First-principles data

CaCu5-type LaCo₅ / DFT-r2SCAN / volume 15 Å³/atom; vs observed: volume = 14.96 Å³/atom (diffraction)
Ba3Ni2TaO9 in Cm / r2SCAN+U / net moment 0.2 μB/atom